Y2Li2MgSn in P-6m2 was studied in GGA-PBE, where its formation energy from the elements equals -0.27 eV per atom. Measurements on unstrained ZnO (P63mc) find a volume of 11.90 Å³/atom (293 K, diffraction). wurtzite ZnO in P63mc (-1.2% uniaxial strain along [0001]) was studied in Tersoff (force field), where its volume per atom equals 11.7 Å^3/atom. Within r2SCAN+D3(BJ), Na5PF2 in P4/mmm (at 3 GPa) is found to have a (V − V_0)/V_0 of -12.37 %. Within GGA-PBEsol, Th2MnN3 in C2/m is found to have a theoretical energy gap of 0.00 eV. Within Tersoff (force field), Si3C in #160 (-3% uniaxial strain along [0001]) (remark: without LO-TO splitting) is found to have an ω_max(Γ) of 897 1/cm. Experimentally, unstrained AlN (2H, P63mc) has a band gap of 6.05 eV (direct). 2H-AlN (+1.5% biaxial strain in the (0001) plane) was studied in HSE06@PBE, where its theoretical min. direct gap equals 5.274 eV. Within GGA-PBE, ordered GaP0.25As0.25Sb0.5 in #8 (-3% biaxial strain in the (001) plane) is found to have a volume per atom of 24.9 Å^3/atom. Y2Al3BN6 in Cm was studied in PET-MAD-S 1.6 (machine-learned potential), where its lowest optical phonon frequency at Γ (imaginary shown as negative) equals -477.5 1/cm.